First-principles data

Compound, Space group, Case, measured, Theory, Remark, Result
tetragonal ZnV2O4, -, -, "ordered moment 0.65 μB (for V, 1.8 K, neutron powder diffraction)", PBEsol, not the ground state, density of electronic states g(E) within roughly 0.4 eV on either side of the Fermi level 0.651 states/eV per atom; spin polarization near the Fermi level 71.71 %; largest on-site spin moment 1.396 μ_B
trigonal RbK2I3, P-3m1, -, -, PET-MAD-S 1.6 (machine-learned potential), -, arithmetic mean of the Voigt and Reuss shear moduli 6.74 GPa; VRH Young's modulus 16.85 GPa; C11 19.55 GPa; C12 5.29 GPa; C13 8.62 GPa; C33 17.14 GPa
monoclinic MnTe2S6, C2/m, "2D form, 2-layer-thick film", -, r²SCAN, doubtful: the gap is so narrow that the bands may be crossed or inverted, computed band gap 0.10 eV
(100) orthorhombic VIr5 surface, Cmmm, slab thickness = 5.7 Å, -, vdW-DF-C09, doubtful: it includes the strain energy of another functional's geometry, surface energy σ 4.04 J/m²